Calculated properties

We ran PET-OMat-S (machine-learned potential) on tetragonal CoIrMo$_{4}$Si$_{2}$ (space group P$\bar{4}$m2, tetragonal) and found that its volume is 14.1 Å³/atom.
We ran HSE06 on Ba3NbFe2S9 (space group P-3m1) (at 0.5 GPa) and found that its volume is 22.4 Å³/atom.
We ran PET-MAD-S 1.6 (machine-learned potential) on orthorhombic AlGa$_{3}$In$_{2}$As$_{6}$ (space group C222, orthorhombic) (+3% biaxial strain in the (001) plane) and found that its volume is 25.4 Å³/atom.
When BaZn2Si (space group P63/mmc) is calculated with PBEsol, the volume is 22.7 Å³/atom.
When tetragonal lithium aluminum selenide (space group I$\bar{4}$2d, tetragonal) is calculated with MACE-MPA-0 (machine-learned potential), the volume is 23.7 Å³/atom.
We ran r2SCAN on hexagonal cesium bismuthide (space group P6$_{3}$/mmc, hexagonal) and found that its volume is 59.1 Å³/atom.
We ran rVV10 on trigonal Hf$_{4}$Se$_{7}$Te (space group P3m1, trigonal) (-1.5% biaxial strain in the (0001) plane) and found that its volume is 25.9 Å³/atom.
When GeBr4 (space group I-42m) (at 3 GPa) is calculated with MACE-MPA-0+D3(BJ) (machine-learned potential), the volume is 29.4 Å³/atom. In the lab, GeBr4 (P21/c) at ambient pressure shows a volume of 34.68 Å³/atom (93 K, diffraction).
When hexagonal In$_{5}$C$_{3}$N (space group P6$_{3}$mc, hexagonal) (+1.5% biaxial strain in the (10-10) plane) is calculated with r2SCAN, the volume is 17.1 Å³/atom.
When Sn3GeSe8 (space group P-3m1) is calculated with r2SCAN+D3(BJ), the volume is 25.4 Å³/atom.
When Sc4As2Se3 (space group C2/m) (+3% uniaxial strain along [010]) is calculated with PBEsol, the volume is 22.4 Å³/atom.
We ran r2SCAN on TiW2CrN2 (space group P4mm) and found that its volume is 11.1 Å³/atom.
When hexagonal Pd$_{2}$ZrAg (space group P6$_{3}$/mmc, hexagonal) is calculated with LDA, the volume is 17.0 Å³/atom.
When ScInGaNiO6 (space group R3) is calculated with r2SCAN+rVV10, the volume is 10.6 Å³/atom.
We ran PBEsol+D3 on cubic Ca$_{3}$SrO$_{4}$ (space group Pm$\bar{3}$m, cubic) and found that its volume is 14.3 Å³/atom.
When tetragonal Au$_{2}$KPO$_{4}$ (space group I$\bar{4}$2m, tetragonal) is calculated with r2SCAN, the volume is 14.5 Å³/atom.
When trigonal Nb$_{2}$Ta$_{6}$Sc (space group P$\bar{3}$m1, trigonal) is calculated with PBEsol, the volume is 18.0 Å³/atom.
When Ba2IrCuO6 (space group I4/m) (+3% biaxial strain in the (100) plane) is calculated with PBEsol, the volume is 13.6 Å³/atom.
When rhombohedral VS$_{2}$H (space group R3m, rhombohedral) (+2% uniaxial strain along [1-100]) is calculated with rVV10, the volume is 13.7 Å³/atom.
When orthorhombic GaB$_{3}$N$_{4}$ (space group Imm2, orthorhombic) (at 2 GPa) is calculated with GFN1-xTB (tight binding), the volume is 10.5 Å³/atom.
We ran OFR2 on tetragonal Co$_{3}$Rh$_{2}$ (space group I4/mmm, tetragonal) and found that its volume is 11.8 Å³/atom.
We ran HSE06+D3 on rhombohedral H$_{4}$GeNCl$_{3}$ (space group R3, rhombohedral) and found that its volume is 18.4 Å³/atom.
We ran vdW-DF3-opt2 on cubic oxygen difluoride (space group Fm$\bar{3}$m, cubic) and found that its volume is 9.9 Å³/atom.
When La4AlSbSe2 (space group P2/m) is calculated with SevenNet-l3i5 (machine-learned potential), the volume is 31.6 Å³/atom.
We ran LDA on rhombohedral GaInSSe (space group R3m, rhombohedral) (-0.8% biaxial strain in the (0001) plane) and found that its volume is 23.9 Å³/atom.
When Zn4SnSiO8 (space group P3m1) is calculated with SevenNet-l3i5+D3(BJ) (machine-learned potential), the volume is 11.7 Å³/atom.
When tetragonal Al$_{4}$La$_{2}$Si$_{4}$ON (space group P4/mmm, tetragonal) is calculated with r2SCAN (remark: doubtful: it relaxed to a cell whose proportions differ from the given one's by over 8%), the volume is 17.7 Å³/atom.
We ran MS-B86bl on AlGa3N4 (space group Pmm2) (remark: doubtful: the cell isn't fully relaxed) and found that its volume is 11.3 Å³/atom.
When trigonal diiron silicide (space group P$\bar{3}$m1, trigonal) is calculated with MACE-MPA-0 (machine-learned potential), the volume is 11.0 Å³/atom.
When CoNa2S2 (space group Ibam) is calculated with r2SCAN, the volume is 20.3 Å³/atom.
When FePd6Cu (space group P4/mmm) is calculated with LDA, the volume is 13.5 Å³/atom.
When monoclinic V$_{2}$NaScO$_{7}$ (space group C2, monoclinic) is calculated with HSE06, the volume is 13.7 Å³/atom.